First-principles data

Formula & Space group & System & Functional & Volume [Å³ per atom] & measured \\
\hline
RbMoCl$_3$ & C2/c & - & r²SCAN+U+rVV10 & 28.8 & - \\
KSrCrF$_6$ & P31c & - & r²SCAN+U & 13.8 & - \\
lithium gallium telluride & Pna2$_1$ & - & r²SCAN+D4 & 29.7 & - \\
CoS & F-43m & - & r²SCAN+rVV10 & 17.4 & CoS (P63/mmc): volume = 12.66 Å³/atom (diffraction) \\
Li$_3$Y$_3$ZrO$_8$ & C222 & - & HSE06 & 13.1 & - \\
CaAuF$_7$ & Imma & - & r2SCAN & 17.5 & - \\
LaAu$_2$Ge$_2$ & I4/mmm & no spin & r2SCAN & 20.9 & - \\
Cs2PdP2 & Cmcm & - & PBE & 33.1 & - \\
HgCdSe$_2$ & I-42d & - & PBE & 30.2 & - \\
Eu2HClF2 & Pmn21 & - & r2SCAN & 17.2 & - \\
EuRh$_2$P$_2$ & I4/mmm & - & r2SCAN & 16.0 & - \\
Rb$_2$LiWBr$_6$ & R3m & - & r2SCAN & 31.2 & - \\
Ba2Lu2O4Te & P21/c & - & PBE & 22.4 & - \\
LiYZr$_2$O$_6$ & Pca2$_1$ & - & r2SCAN & 12.2 & - \\
Pd2HgIn & Fm-3m & - & r2SCAN & 17.4 & - \\
disilyl telluride & P-1 & - & r²SCAN+D4 & 15.7 & - \\
Na$_3$Tc$_2$PdAs$_3$ & Cmme & - & r2SCAN & 19.6 & - \\
Sr$_2$ScVO$_6$ & C2/m & - & r2SCAN & 12.2 & - \\
Tl$_2$TiF$_6$ & Fm-3m & - & r²SCAN+rVV10 & 16.8 & - \\
(ClOF3)2(Cl2) & P-1 & - & r²SCAN+rVV10 & 16.6 & - \\
C$_3$N$_2$S$_6$ & P1 & - & r²SCAN+D4 & 18.7 & - \\
InSiS$_3$ & R-3 & no spin & r2SCAN & 22.8 & - \\
Ce$_2$PTe & R-3m & - & PBE & 28.2 & - \\
KAuBr$_3$ & C2/m & - & r²SCAN+rVV10 & 31.3 & - \\
Mo3AlSi5 & I4mm & no spin & r2SCAN & 13.6 & - \\
Cs2Sn2S3 & I-4 & - & r2SCAN & 39.3 & - \\
Sr$_4$Co$_3$RhO$_{12}$ & P1 & - & r²SCAN+U & 11.9 & - \\
MgHgO$_2$ & P6$_3$/mmc & - & PBEsol & 13.3 & - \\
Na$_8$Sr$_3$MgNi$_4$F$_{24}$ & P1 & - & r2SCAN & 12.6 & - \\
Li2GaAlS4 & I-4 & - & HSEsol & 19.5 & - \\
NaZnGa & Cmcm & - & r2SCAN & 18.6 & - \\
Lu2S3 & Pnma & - & HSE06 & 20.5 & - \\